W$_{3}$V in Cmmm by DFT-HSE06 (remark: without LO-TO splitting) -> maximum zone-center phonon frequency (no LO-TO splitting) 274 cm^-1
Ag2CdSiSe4 in I-42m by DFT (LDA) (remark: without LO-TO splitting) -> maximum zone-center phonon frequency (no LO-TO splitting) 406 cm^-1
RbIn$_{2}$ClBr$_{2}$ in I4/mmm by DFT-HSE06 (remark: without LO-TO splitting) -> maximum zone-center phonon frequency (no LO-TO splitting) 106 cm^-1
BaMgAu$_{2}$ in R$\bar{3}$m by DFT-r2SCAN (remark: without LO-TO splitting) -> maximum zone-center phonon frequency (no LO-TO splitting) 245 cm^-1
rock-salt BaO in Fm-3m, -0.5% biaxial strain in the (001) plane by PET-OMat-S (machine-learned potential) (remark: without LO-TO splitting) -> maximum zone-center phonon frequency (no LO-TO splitting) 108 cm^-1 [measured: unstrained BaO (Fm-3m): highest zone-centre phonon 146 cm⁻¹ (infrared TO mode)]
BaPtAs$_{2}$ in Cmcm by DFT-r2SCAN (remark: without LO-TO splitting) -> maximum zone-center phonon frequency (no LO-TO splitting) 197 cm^-1
rhombohedral BiFeO$_{3}$ in R3c, -1% biaxial strain in the (0001) plane by DFT-r2SCAN (remark: without LO-TO splitting) -> maximum zone-center phonon frequency (no LO-TO splitting) 642 cm^-1 [measured: unstrained BiFeO3 (R3c): highest zone-centre phonon 598.84 cm⁻¹ (E mode, highest Raman-active mode)]
Ba$_{2}$Ga$_{2}$O$_{5}$ in Imma by DFT-PBEsol (remark: without LO-TO splitting) -> maximum zone-center phonon frequency (no LO-TO splitting) 849 cm^-1
CdO in P6$_{3}$/mmc by DFT-PBEsol (remark: without LO-TO splitting) -> maximum zone-center phonon frequency (no LO-TO splitting) 377 cm^-1 [measured: CdO (rocksalt, Fm-3m): highest zone-centre phonon 262 cm⁻¹ (infrared measurements)]
CsKOsO$_{4}$ in I$\bar{4}$ by DFT-HSE06 (remark: without LO-TO splitting) -> maximum zone-center phonon frequency (no LO-TO splitting) 925 cm^-1
SnPt$_{3}$Te$_{8}$ in C2/m by r²SCAN+D3(BJ) (remark: without LO-TO splitting) -> maximum zone-center phonon frequency (no LO-TO splitting) 176 cm^-1
Fe$_{3}$Co$_{4}$Ge in P4/mmm, at 4 GPa by DFT-r2SCAN (remark: without LO-TO splitting) -> maximum zone-center phonon frequency (no LO-TO splitting) 315 cm^-1
black P in Cmce, +4.5% shear strain between [100] and [001] by r²SCAN+D3(BJ) (remark: without LO-TO splitting) -> maximum zone-center phonon frequency (no LO-TO splitting) 486 cm^-1 [measured: unstrained P (orthorhombic A17 black phosphorus, Cmce): highest zone-centre phonon 467 cm⁻¹ (Raman)]
YZr$_{2}$Al in P4/mmm by SevenNet-l3i5 (machine-learned potential) (remark: without LO-TO splitting) -> maximum zone-center phonon frequency (no LO-TO splitting) 253 cm^-1
MgScGe$_{2}$ in P4/mmm by DFT-PBEsol (remark: without LO-TO splitting) -> maximum zone-center phonon frequency (no LO-TO splitting) 277 cm^-1
Mo$_{2}$BSi in P6$_{3}$/mmc by PET-OMat-S (machine-learned potential) (remark: without LO-TO splitting) -> maximum zone-center phonon frequency (no LO-TO splitting) 606 cm^-1
PbSnSeS in Pmm2 by DFT-PBEsol (remark: without LO-TO splitting) -> maximum zone-center phonon frequency (no LO-TO splitting) 201 cm^-1
Ta3Mo5 in C2 by EAM (force field) (remark: without LO-TO splitting) -> maximum zone-center phonon frequency (no LO-TO splitting) 253 cm^-1
MgZn2WAs4 in I-42m by MACE-MPA-0 (machine-learned potential) (remark: without LO-TO splitting) -> maximum zone-center phonon frequency (no LO-TO splitting) 252 cm^-1
MnRh2Al3 in P4/mmm, -1.5% biaxial strain in the (001) plane by SevenNet-0 (machine-learned potential) (remark: without LO-TO splitting) -> maximum zone-center phonon frequency (no LO-TO splitting) 367 cm^-1
eta-AuSn4 in Ccce, +1.5% uniaxial strain along [100] by DFT-PBEsol (remark: without LO-TO splitting) -> maximum zone-center phonon frequency (no LO-TO splitting) 139 cm^-1
Sc3AlO in Pm-3m by PET-OMAD-S (machine-learned potential) (remark: without LO-TO splitting) -> maximum zone-center phonon frequency (no LO-TO splitting) 530 cm^-1
Rh$_{4}$Zn$_{3}$Al in I4/mmm by DFT-r2SCAN (remark: without LO-TO splitting) -> maximum zone-center phonon frequency (no LO-TO splitting) 313 cm^-1
Y$_{3}$NiLi$_{2}$Al$_{3}$ in P$\bar{6}$2m by DFT-PBEsol (remark: without LO-TO splitting) -> maximum zone-center phonon frequency (no LO-TO splitting) 397 cm^-1
L12 Pt$_{3}$Cd by DFT (LDA) (remark: without LO-TO splitting) -> maximum zone-center phonon frequency (no LO-TO splitting) 199 cm^-1
Nb$_{4}$CuAgAl$_{6}$ in C2/m by DFT-PBEsol (remark: without LO-TO splitting) -> maximum zone-center phonon frequency (no LO-TO splitting) 362 cm^-1
GaAlAsSb in R3m by PET-OMat-S (machine-learned potential) (remark: without LO-TO splitting) -> maximum zone-center phonon frequency (no LO-TO splitting) 353 cm^-1
V$_{3}$Zn in P4/mmm by DFT-HSE06 (remark: without LO-TO splitting) -> maximum zone-center phonon frequency (no LO-TO splitting) 301 cm^-1
PbMg3TeSSe2 in #8 by DFT-r2SCAN (remark: without LO-TO splitting) -> maximum zone-center phonon frequency (no LO-TO splitting) 323 cm^-1
Mg3Y2O6 in R3m by DFT-r2SCAN (remark: without LO-TO splitting) -> maximum zone-center phonon frequency (no LO-TO splitting) 711 cm^-1
CdHg$_{3}$Te$_{4}$ in Amm2, +3.6% shear strain between [001] and [100] by DFT-PBEsol (remark: without LO-TO splitting) -> maximum zone-center phonon frequency (no LO-TO splitting) 145 cm^-1
Heusler MnCo$_{2}$Ge, at 2.5 GPa by DFT-PBEsol (remark: without LO-TO splitting) -> maximum zone-center phonon frequency (no LO-TO splitting) 283 cm^-1